rev-vdW-DF2 run on trigonal InGaTe in P3m1, No. 156 finished: volume = 28.4 Å³/atom
r2SCANh run on cubic Ag24SbO4(PO4)7 in I23, No. 197 finished: volume = 13.8 Å³/atom
DFT (r2SCAN) run on trigonal Na4Ti5O12 finished: volume = 11.1 Å³/atom; vs measured: Na4Ti5O12 (P3): volume = 11.15 Å³/atom (295 K, diffraction)
r2SCAN+rVV10 run on OsAl3 in P42/mnm finished: volume = 17.5 Å³/atom
DFT (r2SCAN) run on orthorhombic Ga4TiO8 in Cmce, No. 64, ISPIN = 1 finished: volume = 10.7 Å³/atom
DFT (r2SCAN) run on orthorhombic Fe32Ge16Si16N in Immm, No. 71, ISPIN = 1 finished: volume = 10.9 Å³/atom
r2SCAN+rVV10 run on cubic GeAs4Se8 in F-43m, No. 216 finished: volume = 25.4 Å³/atom
r2SCAN+rVV10 run on tetragonal Tl2SnSe5 in I4/mcm, No. 140 finished: volume = 27.5 Å³/atom
hybrid DFT (HSE06) run on orthorhombic MgAlCrS4 in Imma, No. 74 finished: volume = 18.8 Å³/atom
DFT (r2SCAN) run on TlAgPbAs2S5 in P-1 finished: volume = 24.8 Å³/atom
DFT (r2SCAN) run on orthorhombic BaIrO3 (barium iridate) in Cmcm, No. 63 finished: volume = 13.7 Å³/atom; vs measured: BaIrO3 (Pm-3m): volume = 13.79 Å³/atom (diffraction)
DFT (r2SCAN) run on orthorhombic Mn5Ni in Amm2, No. 38 finished: volume = 13.4 Å³/atom
HSE06+D3 run on orthorhombic Li2CdSnS4 in Pmn2_1, No. 31 finished: volume = 21.6 Å³/atom; vs measured: volume = 22.48 Å³/atom (296 K, diffraction)
DFT (r2SCAN) run on rhombohedral Sc16CrGe15O56 in R-3m, No. 166 finished: volume = 10.1 Å³/atom
DFT (r2SCAN) run on tetragonal SmNi4Sn2 in I4/mcm, No. 140 finished: volume = 16.2 Å³/atom
PBE0 run on tetragonal Ag7MgAu8F32 in I422, No. 97 finished: volume = 15.2 Å³/atom
DFT (r2SCAN) run on hexagonal SmAuPb in P6_3/mmc, No. 194 finished: volume = 25.6 Å³/atom
r2SCAN+rVV10 run on Ta5W2 in R-3m finished: volume = 17.2 Å³/atom
r2SCAN+rVV10 run on AgBi4Te7 in P-3m1 finished: volume = 32.9 Å³/atom
r2SCAN+U run on NiGe2Te2O12 in P-1 finished: volume = 11.7 Å³/atom
r2SCAN+rVV10 run on monoclinic Sr2P2Se6 in P2_1/c, No. 14 finished: volume = 26.7 Å³/atom; vs measured: volume = 26.68 Å³/atom (diffraction)
r2SCAN+U run on triclinic CoCr8Hf7F48 in P-1, No. 2 finished: volume = 15.0 Å³/atom
DFT (r2SCAN) run on rhombohedral Rb2BaOsO6 in R-3, No. 148 finished: volume = 17.6 Å³/atom
DFT (r2SCAN) run on white tin (tin) finished: volume = 27.6 Å³/atom; vs measured: volume = 27.06 Å³/atom (298 K, diffraction)
DFT (r2SCAN) run on tetragonal Ba4Nb4O11 in P4/mmm, No. 123 finished: volume = 14.5 Å³/atom
DFT (r2SCAN) run on hexagonal K3YSi2O7 in P6_3/mcm, No. 193 finished: volume = 15.5 Å³/atom
hybrid DFT (HSE06) run on davidlloydite (Zn3(AsO4)2·4H2O) finished: volume = 10.0 Å³/atom
DFT (r2SCAN) run on monoclinic YPd2In2 in P2_1/m, No. 11 finished: volume = 21.3 Å³/atom
DFT-PBEsol run on paramelaconite (Cu4O3) finished: volume = 11.7 Å³/atom; vs measured: volume = 12.09 Å³/atom (diffraction)
DFT (r2SCAN) run on LaAuPb in P63/mmc finished: volume = 27.8 Å³/atom
DFT (r2SCAN) run on triclinic Zn7Ta8VO28 in P1, No. 1 finished: volume = 12.5 Å³/atom
r2SCAN+rVV10 run on tetragonal USbAs in P4/nmm, No. 129 finished: volume = 24.4 Å³/atom; vs measured: volume = 24.32 Å³/atom (diffraction)